{"compound": "CoNi3Be4", "space_group": "R3", "method": "DFT-r2SCAN", "ρ [g cm⁻³]": 6.24, "E_compound − E_competing phases [meV/atom]": 227, "cohesive energy Ec [eV per atom]": 4.44, "DOS at the Fermi level [per eV per atom]": 0.43}
{"compound": "Ba7Ir2O12(O2)", "space_group": "C2", "method": "DFT-r2SCAN", "ρ [g cm⁻³]": 6.79, "cohesive energy Ec [eV per atom]": 5.18}
{"compound": "rutile magnesium fluoride", "method": "r2SCAN+U", "volume per atom [Å^3/atom]": 10.8, "observed": "volume 10.87 Å³/atom (diffraction)"}
{"compound": "molybdenum(III) oxide", "space_group": "R-3c", "method": "r2SCAN+U", "remark": "not an altermagnet", "degree of spin polarisation of a current flowing in the best direction [%]": 0.00, "maximum altermagnetic spin splitting [eV]": 0.00, "average altermagnetic spin splitting [eV]": 0.000}
{"compound": "ZrSn2O6", "space_group": "P21/c", "method": "r2SCAN+rVV10", "volume per atom [Å^3/atom]": 12.1}
{"compound": "Th4FeC3", "space_group": "Amm2", "method": "DFT-r2SCAN", "magnetization M [Bohr magnetons per atom]": 0.00}
{"compound": "InNbO3", "space_group": "Pca21", "method": "r2SCAN+rVV10", "ρ [g cm⁻³]": 5.95, "E_compound − E_competing phases [meV/atom]": 28, "cohesive energy Ec [eV per atom]": 5.96}
{"compound": "rock salt scandium antimonide", "space_group": "Fm-3m", "method": "derived from PBEsol and from the RPA on formation and cohesion (on r2SCAN's orbitals)", "RPA formation energy minus that of the density functional [eV per atom]": -0.06}
{"compound": "LiYCo2Al2", "space_group": "Imm2", "method": "DFT-r2SCAN", "ρ [g cm⁻³]": 4.64, "E_compound − E_competing phases [meV/atom]": 131, "cohesive energy Ec [eV per atom]": 3.96, "DOS at the Fermi level [per eV per atom]": 0.49}
{"compound": "MgIn2S4", "space_group": "P2/m", "method": "r2SCAN+rVV10", "enthalpy of formation [eV per atom]": -0.98}
{"compound": "MgMn7H6", "space_group": "Fm-3m", "method": "DFT-r2SCAN", "enthalpy of formation [eV per atom]": 0.00}
{"compound": "WCo", "space_group": "P4/mmm", "method": "DFT-r2SCAN", "volume per atom [Å^3/atom]": 13.2}